DFT results

## Ba2Lu2S5 (space group Ima2, no. 46)
SevenNet-0 (machine-learned potential) results
volume: 29.9 A^3/atom

## AsSe (space group P21/c), -2% uniaxial strain along [010]
rev-vdW-DF2 results
volume: 25.8 A^3/atom
measured: unstrained AsSe (P21/c): volume 26.63 Å³/atom (diffraction)

## C6H4N2O4 (space group P21/c, no. 14), at 3 GPa
HISS results
remark: doubtful
harmonic average of the effective mass of holes over crystal directions: 2.308 mₑ

## Ca4O10Zr3 (space group I4/mmm, no. 139)
HSE results
calculated minimum direct band gap: 5.147 eV
median optical transition energy E_med: 9.602 eV